Computed values

Formula, Space group, System, Theory, Remark, Result, experiment
In3Ga2P4As, "Cm, #8", -, SCAN, -, computed widest band gap in the vicinity of the Fermi level 0.755 eV; computed electronic gap between occupied and empty levels 0.755 eV, -
Pb3ZrTi2O9, Pm, "Sb substituting for Pb (4-fold site), 1 in 6", HSE06, -, computed widest band gap in the vicinity of the Fermi level 2.726 eV; computed electronic gap between occupied and empty levels 0.348 eV; largest single-site spin moment (m_max) 0.426 μ_B, -
delta-GaSe, -, "neutral Va_Se defect (site 3 of 4), 48-atom cell", PBE+D3(BJ), -, computed widest band gap in the vicinity of the Fermi level 0.392 eV; computed electronic gap between occupied and empty levels 0.392 eV, "GaSe (P63mc): band gap 2.3 eV (film, 3 layers, 77 K, scanning tunnelling spectroscopy)"
LiCl, "Immm, #71", "Cd_Li defect, under +1.5% of biaxial strain in the (110) plane, 1 in 27", PBE0+D4, -, computed widest band gap in the vicinity of the Fermi level 4.490 eV; computed electronic gap between occupied and empty levels 1.859 eV; net spin magnetic moment per cell 1 μ_B; largest single-site spin moment (m_max) 0.334 μ_B, "undoped LiCl (rock salt, Fm-3m): band gap 9.4 eV (mostly low-temperature values)"
GeSi2N4, "P2_1/m, #11", -, HSE06@PBE, -, computed widest band gap in the vicinity of the Fermi level 5.236 eV; computed electronic gap between occupied and empty levels 5.236 eV, -
YGaN2, "P-4m2, #115", "neutral Va_Ga defect, 32-atom cell", PBEsol, "doubtful: the moment doesn't fit the electron count, so bands are partly filled on this k-mesh", computed widest band gap in the vicinity of the Fermi level 0.992 eV; computed electronic gap between occupied and empty levels 0.000 eV, -
NaLiAl2Se4, C2221, "neutral Al vacancy (site 1 of 2), 32-atom cell", WC, -, computed widest band gap in the vicinity of the Fermi level 1.216 eV; computed electronic gap between occupied and empty levels 0.000 eV, -
ZnAl2O4 spinel, "Fd-3m, #227", -, PBE+D3, -, computed widest band gap in the vicinity of the Fermi level 4.051 eV; computed electronic gap between occupied and empty levels 4.051 eV, -
hedenbergite (CaFeSi2O6), -, -, HSEsol, doubtful, computed widest band gap in the vicinity of the Fermi level 3.281 eV, -
γ-P3N5, "Imm2, #44", "C_N defect (site 3 of 3), 1 in 20", HSE06@PBE, -, computed widest band gap in the vicinity of the Fermi level 2.045 eV; computed electronic gap between occupied and empty levels 1.542 eV; net spin magnetic moment per cell 1 μ_B; largest single-site spin moment (m_max) 0.199 μ_B, "P3N5 (amorphous): optical gap 5.1 eV (film, approximate value)"
InAlO3, R32, "Sn substituting for In, 12.5% Sn", PBEsol+D3(BJ), -, computed widest band gap in the vicinity of the Fermi level 2.199 eV; computed electronic gap between occupied and empty levels 0.000 eV, -
Mg2ZnO3, "C2/m, #12", -, PBE0@PBE, -, computed widest band gap in the vicinity of the Fermi level 5.348 eV; computed electronic gap between occupied and empty levels 5.348 eV, -
RuGeS, "Pmn2_1, #31", "Mn_Ru defect, 25% Mn", PBE, "doubtful: the moment doesn't fit the electron count, so bands are partly filled on this k-mesh", computed widest band gap in the vicinity of the Fermi level 0.234 eV, -
Ca3AsCl3, "Pm-3m, #221", "neutral Cl_As defect, 28-atom cell", LDA, -, computed widest band gap in the vicinity of the Fermi level 1.950 eV; computed electronic gap between occupied and empty levels 0.000 eV, -
CuAu-ordered Ga2PAs, -, "Si_As defect, 1 in 8", r2SCAN, -, computed widest band gap in the vicinity of the Fermi level 1.419 eV; computed electronic gap between occupied and empty levels 0.000 eV, "undoped Ga2PAs (alloy, F-43m): band gap 2.0 eV (300 K)"
monoclinic BiSbO4, -, -, HSE06@PBE, -, computed widest band gap in the vicinity of the Fermi level 3.818 eV; computed electronic gap between occupied and empty levels 3.818 eV, -
MgZn3O4, "P3m1, #156", "In_Zn defect (site 2 of 3), 1 in 12", PBE, -, computed widest band gap in the vicinity of the Fermi level 0.865 eV; computed electronic gap between occupied and empty levels 0.000 eV, "Mg0.25Zn0.75O (alloy, wurtzite, P63mc): band gap 3.8 eV (film, 300 K, optical absorption)"
W2S3Se, P3m1, -, HSE06@PBE, -, computed widest band gap in the vicinity of the Fermi level 1.151 eV; computed electronic gap between occupied and empty levels 1.151 eV, -
GeSb2Te4, -, sheet, HSE06@PBE, "doubtful: the step to a band edge, which was taken from another method's bands, may not hold here", computed widest band gap in the vicinity of the Fermi level 0.639 eV; computed electronic gap between occupied and empty levels 0.639 eV, -
beta-AlF3, -, -, PBE, -, computed widest band gap in the vicinity of the Fermi level 7.383 eV; computed electronic gap between occupied and empty levels 7.383 eV, AlF3 (R-3c): band gap 11.0 eV (approximate value)
AlAs, "I-4m2, #119", "neutral Cu_i defect, under +1.5% of biaxial strain in the (001) plane, 32-atom cell", SCAN, -, computed widest band gap in the vicinity of the Fermi level 1.464 eV; computed electronic gap between occupied and empty levels 0.000 eV, undoped AlAs (F-43m): band gap 2.16 eV (approximate)
Al6P4AsSb, "Cm, #8", "Si_P defect (site 2 of 4), 1 in 12", PBEsol, -, computed widest band gap in the vicinity of the Fermi level 0.850 eV; computed electronic gap between occupied and empty levels 0.000 eV, -
Ga7AlAs8, "Pm, #6", "neutral Va_As defect (site 6 of 6), 32-atom cell", r2SCAN+D4, "doubtful: a missing or small moment may come from starting with too little spin, or none", computed widest band gap in the vicinity of the Fermi level 0.496 eV, -
antifluorite Rb2S, -, -, LDA, -, computed widest band gap in the vicinity of the Fermi level 2.001 eV; computed electronic gap between occupied and empty levels 2.001 eV, -
fluorite-type SrCl2, Fm-3m, "neutral Sr vacancy, 24-atom cell", HSE06, -, computed widest band gap in the vicinity of the Fermi level 5.999 eV; computed electronic gap between occupied and empty levels 0.000 eV; net spin magnetic moment per cell 2 μ_B; largest single-site spin moment (m_max) 0.192 μ_B, undoped SrCl2 (Fm-3m): band gap 7.5 eV (Cl K and L2)
Cd4S3Se, "P3m1, #156", "neutral Se_S defect (site 2 of 3), 32-atom cell", HSE06@PBE, -, computed widest band gap in the vicinity of the Fermi level 1.699 eV; computed electronic gap between occupied and empty levels 1.699 eV, -
body-centered tetragonal ZnO, -, "N_O defect, 1 in 16", PBEsol, -, computed widest band gap in the vicinity of the Fermi level 0.630 eV; computed electronic gap between occupied and empty levels 0.000 eV, "undoped ZnO (wurtzite, P63mc): band gap 3.2 eV"
HfSiC2, "P6_3mc, #186", "neutral Si_C defect (next to 1 Hf and 3 Si), 32-atom cell", LDA, -, computed widest band gap in the vicinity of the Fermi level 0.638 eV; computed electronic gap between occupied and empty levels 0.638 eV, -
Mg2GeSiN4, "Pc, #7", -, HSE03, -, computed widest band gap in the vicinity of the Fermi level 4.629 eV; computed electronic gap between occupied and empty levels 4.629 eV, -
Zn2GaAl3O8, "R-3m, #166", "F_O defect (next to 2 Al, 1 Ga and 1 Zn), 1 in 16", PBEsol, -, computed widest band gap in the vicinity of the Fermi level 3.018 eV; computed electronic gap between occupied and empty levels 0.000 eV, -
SnGeSSe, Pm, "neutral S-on-Se antisite (next to 2 Ge and 1 Sn), 32-atom cell", HSE06, -, computed widest band gap in the vicinity of the Fermi level 1.172 eV; computed electronic gap between occupied and empty levels 1.172 eV, -
Si3Ge3N8, "Pm, #6", "Bi_Ge defect (site 2 of 3), 1 in 6", PBEsol, -, computed widest band gap in the vicinity of the Fermi level 1.200 eV; computed electronic gap between occupied and empty levels 0.000 eV, -